With DFT-PBEsol, we obtain for ordered Cd<sub>0.875</sub>Hg<sub>0.125</sub>S in Cm, No. 8 a mean electron mass of 0.10 electron masses. Calculations on Cd5S4Se in Cm with Stillinger-Weber (force field) (remark: without LO-TO splitting) yield a top optical phonon of 378 cm⁻¹. With DFT (LDA), we obtain for Ga2PBr in R3m an energy of formation of -0.3 eV per atom. Calculations on Ba2ZrTiO6 in Amm2 (-2% biaxial strain in the (100) plane) with DFT-PBE yield a volume of 14 Å³ per atom. Calculations on ordered Sn<sub>0.125</sub>Ge<sub>0.75</sub>Si<sub>0.125</sub> in Cm, No. 8 (-1.5% (001) biaxial strain) with GFN1-xTB (tight binding) yield a density of states within about 0.2 eV of the Fermi level of 0.071 states/eV per atom, an energy relative to the unstrained cell of 3.748 meV/atom and a mean in-plane stress, positive in tension of -1.624 GPa. Calculations on Nb<sub>2</sub>CB in R-3m, No. 166 with SevenNet-l3i5 (machine-learned potential) yield an energy of formation of -0.6 eV per atom. With PBE+D3, we obtain for ordered AlSe<sub>0.5</sub>S<sub>0.5</sub> in P-6m2, No. 187 a lowest optical phonon at the zone centre (negative if imaginary) of 24.00 cm⁻¹. Calculations on ordered In<sub>0.5</sub>Ga<sub>0.5</sub>N in R3m, No. 160 with DFT-PBEsol yield a density of 6.582 g/cm³, a mean distance to the nearest neighbour of 1.992 Å, a lattice constant a of 3.351 Å, a lattice constant c of 16.55 Å and a mean distance from the N site to its 4 nearest neighbours of 2.060 Å. Calculations on CsPbCl3 in R3m with GW (G0W0 from PBE) yield a calculated smallest direct gap of 3.339 eV. Calculations on IrP<sub>2</sub> (iridium diphosphide) in P2<sub>1</sub>/c, No. 14 with hybrid DFT (HSE06) yield a calculated smallest direct gap of 2.179 eV. With DFT-PBE, we obtain for spinel cadmium gallate in Fd-3m, No. 227 a calculated smallest direct gap of 1.885 eV. Measurements on it find a band gap of 3.5 eV (powder, diffuse reflectance). With SCAN, we obtain for LaScO<sub>3</sub> (lanthanum scandate) in P3m1, No. 156 (at a pressure of 4.5 GPa) a volume of 13 Å³ per atom. In experiments on LaScO3 (Pnma) at ambient pressure, the volume is 13.31 Å³/atom (diffraction). With DFT (r2SCAN), we obtain for a sheet of Hf2SnS3Se3 (+1.5% biaxial strain in its plane) a mean distance to the nearest neighbour of 2.604 Å, a height between the outermost atoms of 3.248 Å, a shortest distance from Hf to its first shell of neighbours of 2.540 Å and a longest distance from Hf to its first shell of neighbours of 2.693 Å. With DFT-PBEsol, we obtain for a two-dimensional (2D) nanosheet of VSe<sub>2</sub> (vanadium diselenide) (ε<sub>biax</sub> = +1.5% in plane) (remark: not the ground state) a net moment of 0.2 μB per atom. Calculations on Ni<sub>3</sub>CoB<sub>2</sub> in Fmm2, No. 42 (uniaxial [001] strain of -1.5%) with DFT-PBE yield a lattice constant a of 4.255 Å, a lattice constant b of 7.070 Å, a lattice constant c of 6.937 Å, a density of 8.169 g/cm³, a mean distance to the nearest neighbour of 2.116 Å and a shortest distance from Co to its first shell of neighbours of 2.130 Å. With RPBE, we obtain for Al<sub>4</sub>La in I4/mmm, No. 139 a lowest optical phonon at the zone centre (negative if imaginary) of 105.1 cm⁻¹. Calculations on Ga<sub>3</sub>InSe<sub>2</sub>S<sub>2</sub> in P3m1, No. 156 with optB88-vdW yield a hole mass (harmonic mean over directions) of 0.222 m_e, a shear modulus (Hill average) of 16.97 GPa, a Young's modulus (Hill average) of 43.12 GPa, an elastic constant C11 of 81.21 GPa and an elastic constant C12 of 23.64 GPa. With PBE+D3(BJ), we obtain for ordered In<sub>0.8</sub>Ga<sub>0.2</sub>Bi in R3m, No. 160 (+2.25% equibiaxial strain in (0001), other strain components zero) a calculated band gap of 0.0 eV. With TPSS, we obtain for AlB<sub>5</sub>N<sub>6</sub> in P-6m2, No. 187 a calculated smallest direct gap of 2.814 eV. Calculations on TaNbO5 in Cm with DFT (r2SCAN) yield a hole mass (harmonic mean over directions) of 1.248 m_e. With DFT-PBEsol, we obtain for HfP<sub>2</sub>S<sub>6</sub> in Fdd2, No. 43 (-1% (001) biaxial strain) a volume of 27 Å³ per atom. With DFT (r2SCAN), we obtain for a two-dimensional (2D) nanosheet of GeSSe (remark: doubtful) an ionization potential of 6.1 eV. Calculations on ordered Ga<sub>0.25</sub>Al<sub>0.75</sub>N in R-3m, No. 166 (-1.5% (11-20) biaxial strain) with MACE-MPA-0 (machine-learned potential) yield a volume of 8 Å³ per atom. Calculations on Ruddlesden-Popper strontium orthostannate in I4/mmm, No. 139 (-1.2% (100) biaxial strain) with SevenNet-0 (machine-learned potential) yield an energy relative to the unstrained cell of 3.543 meV/atom and a mean in-plane stress, positive in tension of -3.125 GPa. With DFT-PBEsol, we obtain for RbKAu2 in Fm-3m (at 4 GPa) a calculated band gap of 0.0 eV. Calculations on AlGaInAs<sub>3</sub> in P3m1, No. 156 with DFT-PBEsol yield a density of 4.929 g/cm³, a mean distance to the nearest neighbour of 2.479 Å, a lattice constant a of 4.102 Å, a lattice constant c of 10.09 Å and a mean distance from the As site to its 4 nearest neighbours of 2.517 Å. With DFT-PBE, we obtain for CuAuTi<sub>2</sub>Si<sub>4</sub> in P-4m2, No. 115 (remark: doubtful: it includes the strain energy of another functional's geometry) an energy of formation of -0.4 eV per atom. With DFT-PBEsol, we obtain for NbTaLi<sub>2</sub>S<sub>6</sub> in R3, No. 146 a mean electron mass of 0.50 electron masses. With DFT-PBEsol, we obtain for NiFeB<sub>2</sub> in Pmc2<sub>1</sub>, No. 26 (remark: doubtful: the average over energy may be far from the value at the Fermi level itself, and can even change the other way) a density of states within about 0.2 eV of the Fermi level of 0.325 states/eV per atom. Calculations on rhombohedral AlBiO<sub>3</sub> (at 2.5 GPa, initial structure P1) with PBE0@PBE yield a calculated band gap of 4.9 eV. With PET-OMat-S (machine-learned potential), we obtain for InZnScO<sub>4</sub> in R3m, No. 160 a volume of 13 Å³ per atom. With hybrid DFT (HSE06), we obtain for SrTiO2Se in Pmm2 (at 7.5 GPa) a calculated band gap of 2.2 eV.